1. BaSr2CaSeS3 in Pm: r2SCAN computed E_g 2.6 eV
2. LuAsS2 in Cm: PET-MAD-S 1.6+D3(BJ) (machine-learned potential) formation energy from the elements -1.5 eV/atom
3. LaCo3Pd2 in Cmmm, -3% uniaxial strain along [010]: r2SCAN+rVV10 net magnetization 0.8 μ_B/atom
4. NaB2NbO6 in R-3: DD-r2SCANH computed lowest direct bandgap 6.550 eV
5. Rh-Pt compound RhPt in Pm-3m: PBEsol D(E) averaged from about 0.2 eV below to about 0.2 eV above E_F 1.621 states/eV per atom, mean Fermi speed 3.463 10⁵ m/s, Drude plasma energy ħω_p averaged over directions 7.771 eV, directionally averaged resistivity–mean free path product 4.748 10⁻¹⁶ Ω m²
6. HfV4 in C2/m: r2SCAN (remark: doubtful: it relaxed to a cell whose proportions differ from the given one's by over 8%) D(E) averaged from about 0.2 eV below to about 0.2 eV above E_F 1.189 states/eV per atom, Voigt–Reuss–Hill shear modulus 35.42 GPa, Hill-averaged Young's modulus 98.68 GPa, polycrystalline Poisson's ratio ν (Hill average) 0.393, longitudinal acoustic velocity (polycrystalline average) 4.883 km s⁻¹, polycrystalline shear wave velocity 2.049 km s⁻¹
7. gamma-Ni2SiO4, -0.8% biaxial strain in the (110) plane: SevenNet-0 (machine-learned potential) atomic volume 10 Å³ per atom; vs observed: unstrained Ni2SiO4 (Fd-3m): volume 9.30 Å³/atom (293 K, diffraction)
8. CdPt2Si2 in C2/m: r2SCAN+rVV10 atomic volume 17 Å³ per atom
9. Zr8CoNi3 in P422: HSE06 formation energy from the elements -0.2 eV/atom
10. Nb-Mn-Cd compound NbMn4Cd in F-43m: rSCAN D(E) averaged from about 0.2 eV below to about 0.2 eV above E_F 0.509 states/eV per atom, spin polarisation in the vicinity of the Fermi level 5.20 %, maximum local spin moment 3.707 μ_B
11. VGaO3 (vanadium gallium oxide) in R-3, on the lattice of VAlO3: r2SCAN ⟨d_NN⟩ 1.889 angstrom, average nearest-neighbor distance at the 6-coordinate Ga site 1.959 angstrom
12. TiSe3 (titanium selenide) in P21/m: rVV10 D(E) averaged from about 0.2 eV below to about 0.2 eV above E_F 0.187 states/eV per atom
13. MgSc2ZrN4 in I-42m: r2SCAN+D3(BJ)-ATM formation energy from the elements -1.7 eV/atom
14. Rb2SrOsO6 in Fm-3m: MACE-MPA-0 (machine-learned potential) lowest q = 0 optical phonon frequency ν_opt (minus sign if imaginary) 51.38 cm^-1
15. Y6WO12 (yttrium tungsten oxide) in R-3: PBEsol atomic volume 13 Å³ per atom; vs observed: volume 13.45 Å³/atom (diffraction)
16. Rb4ZnSb2 (rubidium zinc antimonide) in R-3m: r2SCAN+SOC conduction-band effective mass 0.26 m0
17. HfTiSb (hafnium titanium antimonide) in P4/nmm: LDA D(E) averaged from about 0.2 eV below to about 0.2 eV above E_F 0.574 states/eV per atom
18. BaPtGaSn2 in Fmm2: r2SCAN unit-cell edge length a 6.760 angstrom, lattice parameter b 6.785 angstrom, unit-cell parameter c 11.00 angstrom, D_calc 8.418 g/cm^3, ⟨d_NN⟩ 2.774 angstrom, average distance from Ba to its 17 nearest neighbors 3.651 angstrom
19. Na2KAt3 in P-3m1: PET-MAD-S 1.6 (machine-learned potential) bulk modulus 11 GPa
20. HgSbP in P3m1: r2SCAN+rVV10 lowest q = 0 optical phonon frequency ν_opt (minus sign if imaginary) 16.52 cm^-1
21. CrVO4-type InVO4, +0.8% uniaxial strain along [100]: r2SCAN ε(0) 9
22. MgZn4S5 (magnesium zinc sulfide) in R3m: LDA computed E_g 2.4 eV
23. TlAlPAs in Cm, on the lattice of InAlPAs: GW (G0W0 from r2SCAN) computed E_g 1.1 eV
24. KNi2Se2 (potassium nickel selenide) in I4/mmm, at 8 GPa: PBEsol basal-plane resistivity due to electron-phonon scattering at 300 K 60.71 μΩ-cm, c-axis resistivity due to electron-phonon scattering at 300 K 130.8 μΩ-cm, electron-phonon mass enhancement parameter λ 0.735, conduction-electron mean free path at 300 K 2.012 nm; vs observed: KNi2Se2 (I4/mmm) at ambient pressure: resistivity 350 μΩ cm (polycrystal, 295 K)